Computed values

In2Sc5N7 (I-4m2, No. 119) by DFT (PBEsol) → lattice parameter a 3.476 Å, c-axis lattice parameter 33.79 Å, density 4.495 g/cm^3, mean nearest-neighbor separation 2.104 Å
Se (P3121), -0.8% biaxial strain in the (0001) plane by PBE+D3(BJ) → lattice parameter a 4.029 Å, c-axis lattice parameter 5.156 Å, density 5.426 g/cm^3, mean nearest-neighbor separation 2.449 Å, shortest Se nearest-neighbour distance 2.449 Å, distance from selenium to the furthest atom in its first coordination sphere 2.449 Å [expt.: unstrained Se (hexagonal-rhombohedral (grey, metallic), P3121): density = 4.82 g/cm³; unstrained Se (γ, P3121): a = 4.36, c = 4.96 Å]
GeScSbTe4 (R3m, No. 160), biaxially strained by -1.6% in the (0001) plane by rev-vdW-DF2 → lattice parameter a 4.119 Å, c-axis lattice parameter 42.11 Å, density 6.035 g/cm^3, mean nearest-neighbor separation 2.898 Å, shortest Te nearest-neighbour distance 2.817 Å, distance from tellurium to the furthest atom in its first coordination sphere 3.273 Å
beta-SiBr4, biaxially strained by +1% in the (100) plane by r²SCAN+D3(BJ) → lattice parameter a 10.02 Å, cell length b 6.744 Å, c-axis lattice parameter 10.27 Å, density 3.404 g/cm^3, mean nearest-neighbor separation 2.194 Å, shortest Si nearest-neighbour distance 2.193 Å [expt.: SiBr4 (P21/c): a = 10.285, b = 6.763, c = 10.377 Å (single crystal, 271 K, single-crystal X-ray diffraction, on the paper's own axes); unstrained SiBr4 (phase not stated): density = 3.292 g/cm³ (202 K)]